Computed values

We ran DFT-r2SCAN on BiSbO4 (space group P1) and found that its volume per atom is 13.6 Å³ per atom. Experimentally, BiSbO4 (C2/c) has a volume of 12.86 Å³/atom (293 K, diffraction).